Q: What does r²SCAN give for AgOsTh$_{2}$ [P2$_{1}$/m]?
A: The 4d-projected electron count per Ag site in the occupied bands is 9.6 and the normalized first moment of the occupied Ag 4d projected density of states about E$_{F}$ is -5.67 eV.

Q: What does r²SCAN give for Sn$_{7}$Ru$_{3}$ [Im$\bar{3}$m]?
A: The compression modulus is 120 GPa.
As measured, Sn7Ru3 (Im-3m) has a bulk modulus of 118.1 GPa (powder, synchrotron X-ray diffraction in a diamond anvil cell below 8 GPa).

Task: estimate the r²SCAN result for CaY2HfAs4 [P2/m].
Answer: calculated E$_{g}$ 0.0 eV

Q: What does r²SCAN give for Zn$_{9}$La$_{2}$Sr [R$\bar{3}$m]?
A: The 450 nm reflectance is 64 %, the 550 nm reflectance is 64 %, the 633 nm reflectance is 63 % and the 650 nm reflectance is 63 %.

Task: estimate the r²SCAN+rVV10 shifted to the HSE06 gap result for K$_{3}$H$_{2}$Br$_{3}$ [C2/m].
Answer: static refractive index n(0) 1.55, electronic contribution to the dielectric constant 2.41, optical constant n at 589 nm 1.58, static electronic birefringence 0.023, refractive-index anisotropy at 589 nm 0.024 and V-number 38

Q: What does r²SCAN give for In$_{4}$Ag$_{2}$Ba [Cmmm]?
A: The CIELAB lightness L* is 88, the a* (CIELAB colour) is 0.00, the color parameter b* is 1 and the C*$_{ab}$ is 1.

Q: What does r²SCAN give for YOsB2 [Pnma]?
A: The 4d-projected electron count per Y site in the occupied bands is 2.1, the normalized first moment of the occupied Y 4d projected density of states about E$_{F}$ is -3.03 eV, the 5d-projected electron count per Os site in the occupied bands is 6.8, the normalized first moment of the occupied Os 5d projected density of states about E$_{F}$ is -3.15 eV, the 2p-projected electron count per B site in the occupied bands is 2.5 and the normalized first moment of the occupied B 2p projected density of states about E$_{F}$ is -4.28 eV.

Q: What does r²SCAN give for Ba4Ga2Al3 [C2/m]?
A: The principal component of the electric field gradient at the gallium site is 5.22 ×10²¹ V/m², the η$_{Q}$(Ga) is 0.19, the magnitude of the Ga quadrupole coupling constant is 21.6 MHz and the max. NQR freq. (Ga) is 10.9 MHz.

Task: estimate the r²SCAN result for VSnSe$_{2}$ [P6$_{3}$/mmc].
Answer: plasma frequency 3.92 eV, v$_{F}$,rms 5.66 ×10⁵ m/s, ρλ 24.3 ×10⁻¹⁶ Ω m², minimum unscreened plasma frequency 1.73 eV, maximum plasma frequency 4.64 eV and ρλ product along the best axis 19.4 ×10⁻¹⁶ Ω m²

Task: estimate the HSE result for PaCs$_{2}$S$_{3}$ [Cmcm].
Answer: calculated E$_{g}$ 1.9 eV

Q: What does r²SCAN give for Rh$_{4}$Sr$_{2}$GeAs$_{3}$ [P$\bar{4}$m2]?
A: The unscreened free-electron (Drude) plasma energy is 3.64 eV, the lowest principal unscreened plasma frequency is 2.25 eV, the lowest plasmon energy is 16.16 eV, the Q$_{LSP}$ (−ε′/ε″) at 633 nm is 0.33, the solar-weighted absorptance of an optically thick sample is 41 % and the light transmittance τ$_{v}$ of a 10 nm layer is 38 %.

Q: What does r²SCAN give for Pt$_{3}$Ge [Cmcm]?
A: The 5d-projected electron count per Pt site in the occupied bands is 9.0, the normalized first moment of the occupied Pt 5d projected density of states about E$_{F}$ is -3.39 eV, the 4s-projected electron count per Ge site in the occupied bands is 1.4, the normalized first moment of the occupied Ge 4s projected density of states about E$_{F}$ is -9.83 eV, the 4p-projected electron count per Ge site in the occupied bands is 2.7 and the normalized first moment of the occupied Ge 4p projected density of states about E$_{F}$ is -5.16 eV.